pyrochlore Y2Ti2O7 in Fd-3m; revPBE+D3; ω_max(Γ) with LO-TO splitting 772 cm-1
ceria (CeO2) in Fm-3m, on the r2SCAN structure; PBEsol with Hubbard-I f levels; calculated bandgap energy 1.80 eV [measured: band gap 3.19 eV]
PbCu2O2 in C2/c; r2SCAN meta-GGA; V/N 15.0 Å^3/atom [measured: volume 15.08 Å³/atom (diffraction)]
perovskite rubidium trifluoromanganate; DFT-LDA; calculated bandgap energy 2.36 eV
hexagonal Laves phase HfAl2; PBE0; formation energy from the elements -0.52 eV/atom
orthorhombic CsGdHgSe3 in No. 63, r2SCAN+rVV10 optimized structure; r2SCAN0; calculated smallest direct gap 3.23 eV [measured: band gap 2.54 eV (orthorhombic, single crystal, (010) face)]
D022 niobium trialuminide in No. 139; r2SCAN+rVV10; V/N 15.7 Å^3/atom
tetragonal manganese distannide in No. 140; HSE06+D3; V/N 20.6 Å^3/atom [measured: volume 19.94 Å³/atom (157 K, diffraction)]
cotunnite-type strontium dihydride; DFT (PBEsol); a-axis lattice constant 6.242 Å; b-axis length 3.809 Å; unit-cell edge length c 7.195 Å [measured: a = 6.382, b = 3.874, c = 7.322 Å (powder X-ray diffraction, on the paper's own axes)]
B20 PtAl in No. 198; PET-OMATPES (a learned potential that was trained on r2SCAN), at its own relaxed structure and not DFT's; formation energy from the elements -1.12 eV/atom [measured: formation enthalpy -199.9 kJ/mol (quoted from the de Boer and Pretorius compilations)]
YbTe in Fm-3m; DFT-LDA; bulk modulus 50 GPa [measured: bulk modulus 46 GPa (298 K)]
hexagonal Hg3AsS4Br in No. 186; HSE06 hybrid DFT; calculated bandgap energy 2.50 eV [measured: band gap 2.43 eV (optical absorption)]